Computed values

Task: estimate the GFN1-xTB (tight binding) result for ordered In₀.₅Al₀.₅P in No. 115 (+1.6% biaxial strain in the (001) plane, other dimensions held).
Answer: lowest zone-centre optic mode frequency (negative when imaginary) 75.16 1/cm

Task: estimate the GGA-PBEsol result for MgZn3O4 in P3m1 (-1.2% biaxial strain in the (0001) plane).
Answer: calculated minimum direct band gap 1.095 eV
Experiment gives MgZn3O4 (alloy, P63mc) a band gap of 3.83 eV (film, optical absorption).

Q: What does r²SCAN give for a two-dimensional (2D) nanosheet of tin platinum selenide (SnPtSe₄) (-1.2% uniaxial strain in its plane, at right angles to a shortest lattice vector)?
A: The calculated Eg is 1.08 eV.

Task: estimate the GGA-PBE result for TiSiP₂O in No. 9 (remark: doubtful: the gap is so narrow that the bands may be inverted).
Answer: effective mass of electrons 0.42 m0

Q: What does GGA-PBE give for scandium lead sulfide (Sc₂PbS₄) in No. 62?
A: The effective mass of electrons is 0.70 m0.

Task: estimate the GGA-PBE result for palladium nickel silicide (PdNiSi₂) in No. 26.
Answer: formation energy from the elements -0.51 eV atom⁻¹

Task: estimate the PBE+D3(BJ) result for platinum telluride (PtTe) in No. 166.
Answer: a-axis lattice constant 3.965 Å, cell length c 19.67 Å, ρ_calc 12.01 g/cm³ and ⟨dNN⟩ 2.604 Å
In the lab, PtTe (R-3m) shows a = 3.953, c = 19.794 Å (single crystal, 200 K, single-crystal X-ray diffraction).

Task: estimate the PBE+U result for rutile tin dioxide in No. 136.
Answer: calculated minimum direct band gap 0.629 eV
Experiment gives it a band gap of 3.8 eV (rutile, powder, UV-vis-NIR diffuse reflectance).